DFT results

* Ga<sub>2</sub>Pt<sub>2</sub>Y (P4/nmm): TPSS (remark: doubtful: it includes the strain energy of another functional's geometry) ΔH<sub>f</sub> -0.94 eV atom⁻¹
* Al<sub>2</sub>CuRu<sub>2</sub> (I4mm): r2SCAN ΔH<sub>f</sub> -0.39 eV atom⁻¹
* Sn<sub>2</sub>Ni<sub>2</sub>CaSrGe<sub>4</sub> (Amm2), 1 + 1 superlattice: PBEsol ΔH<sub>f</sub> -0.46 eV atom⁻¹
* TiS2 (P63/mmc): r2SCAN+D3(BJ) ΔH<sub>f</sub> -1.41 eV atom⁻¹; vs observed: TiS2 (P-3m1): formation enthalpy = -407 kJ/mol (powder, thermochemical tables of Kubaschewski et al.)
* Zr4Co4NiPd (Pmmm), 1 + 1 superlattice: PBEsol ΔH<sub>f</sub> -0.39 eV atom⁻¹
* Ag4InBi (F-43m): AM05 (remark: doubtful: it includes the strain energy of another functional's geometry) ΔH<sub>f</sub> 0.02 eV atom⁻¹
* ZrSrN<sub>2</sub> (R-3m): r2SCAN ΔH<sub>f</sub> -1.61 eV atom⁻¹
* Pd<sub>4</sub>YCaSi<sub>2</sub>P<sub>2</sub> (Pmn2<sub>1</sub>), 2 + 2 superlattice: SevenNet-l3i5 (machine-learned potential) ΔH<sub>f</sub> -0.92 eV atom⁻¹
* Ag<sub>2</sub>SiSSe<sub>2</sub> (Cmc2<sub>1</sub>): HSE06 ΔH<sub>f</sub> -0.39 eV atom⁻¹
* Nb2Mo4Co3Ru3 (Pmm2), 1 + 1 superlattice: SOGGA11 (remark: doubtful: it includes the strain energy of another functional's geometry) ΔH<sub>f</sub> 0.09 eV atom⁻¹
* Hf2Nb2C2SeS (P3m1), 2 + 2 superlattice: mBEEF ΔH<sub>f</sub> -1.04 eV atom⁻¹
* FeRuAlP (Pmm2), 1 + 1 superlattice: SevenNet-l3i5 (machine-learned potential) ΔH<sub>f</sub> -0.39 eV atom⁻¹
* Cu<sub>2</sub>BeSiS<sub>4</sub> (Amm2): PET-MAD-S 1.6 (machine-learned potential) ΔH<sub>f</sub> -0.68 eV atom⁻¹
* WNbB<sub>4</sub> (R3m), 1 + 1 superlattice: rSCAN (remark: doubtful: it includes the strain energy of another functional's geometry) ΔH<sub>f</sub> -0.51 eV atom⁻¹
* ZrScN<sub>2</sub> (P4/mmm): r2SCAN+rVV10 (remark: doubtful: it includes the strain energy of another functional's geometry) ΔH<sub>f</sub> -2.23 eV atom⁻¹
* AlSc<sub>2</sub> (P6<sub>3</sub>/mmc): MACE-MPA-0 (machine-learned potential) ΔH<sub>f</sub> -0.35 eV atom⁻¹